Simulation summary

Mn2Se3 in R-3 / PBEsol+DMFT / largest screened d-shell local moment in the paramagnetic phase 3.175 μB / largest unscreened (instantaneous) d-shell local moment 3.441 μB
SiSn in I213, (001) surface, 7.1 Å film, hydrogen-capped / r²SCAN+SOC / E_vac − E_CBM 3.91 eV
(110)-oriented Ba4GaO surface in Pmn2_1, 12.4 Å thick film / optB88-vdW / density of states N(E) averaged over approximately EF ± 0.2 eV 0.809 states/eV per atom
(010)-oriented GaAl3P2Sb2 surface in Cm, 10.3 Å thick film / TM (remark: doubtful: it includes the strain energy of another functional's geometry) / surface energy σ 0.69 J m-2
(001)-oriented ZrBi surface in P4/nmm, 12.6 Å thick film / LDA / E_vac − EF 4.61 eV
Mg12RhIn3 in P4/mmm, Pb-on-In substitution (site 2 of 2), 1 of 6 replaced / GGA-PBEsol / density of states N(E) averaged over approximately EF ± 0.4 eV 0.427 states/eV per atom
BaCa2Au2 in Cmc21, neutral Ca-on-Ba antisite, 30-atom cell, from the pure elements / BEEF-vdW (remark: doubtful: it includes the strain energy of another functional's geometry) / ΔEf 0.13 eV
KBa4Bi3O in I4/mcm / r²SCAN / unit cell dimension a 9.056 Å / lattice parameter c 16.86 Å [measured: a = 8.967, c = 16.664 Å (293 K, diffraction)]
In3Bi3Se8 in R-3m / r²SCAN / unit cell dimension a 8.510 Å / lattice parameter c 20.43 Å
Rb3TiCl6 in R-3 / PET-OMat-S (machine-learned potential) / elastic stiffness coefficient c44 4.25 GPa / maximum zone-centre vibrational frequency of the computational cell 271.8 cm⁻¹ / Poisson's ratio (Voigt–Reuss–Hill average) 0.360 / longitudinal wave speed cL in a polycrystal 2.794 km s⁻¹ / polycrystalline transverse sound velocity 1.305 km s⁻¹ / θD^el 135.8 K
In3GaP3As in Amm2, neutral P vacancy (next to 4 In), 32-atom cell / HLE16 (remark: doubtful: the moment doesn't fit the electron count, so bands are partly filled on this k-mesh) / net magnetic moment of the simulation cell (spin only) 0.877 μB / maximum atom-resolved spin moment 0.139 μB
K3AuBr2 in Immm / r²SCAN / bulk modulus K 15 GPa